Calculated properties

| compound | symmetry | case | functional | remark | calculated least direct gap [eV] | measured |
|---|---|---|---|---|---|---|
| HgF | I4/mmm | - | revPBE | - | 3.02 | - |
| chalcopyrite AgAlS2 | - | r²SCAN-relaxed geometry | LC-ωPBE | - | 8.20 | band gap 3.13 eV (single crystal, room-temperature gap) |
| 1T-ZrS2 | P-3m1 | - | PBE0 | - | 3.27 | - |
| K2Au2SnS4 | P-1, #2 | - | HSE06, corrected for spin-orbit coupling | it relaxed far from the starting structure | 3.29 | - |
| BaSrTi2O6 | Fm-3m, #225 | - | rev-vdW-DF2 | - | 1.82 | BaSrTi2O6 (alloy, Pm-3m): smallest direct gap 3.96 eV (film, optical transmittance) |
| Ba2BiInSe5 | Cmc21 | - | HSE06, corrected for spin-orbit coupling | - | 1.97 | - |
| CsSc(SeO3)2 | Pnma, #62 | r²SCAN-relaxed geometry | LC-ωPBE | - | 11.42 | optical gap 5.2 eV (298 K, UV-vis diffuse reflectance) |
| HgIn2Se4 | I-4, #82 | - | HSE06 hybrid DFT | - | 1.49 | band gap 1.45 eV |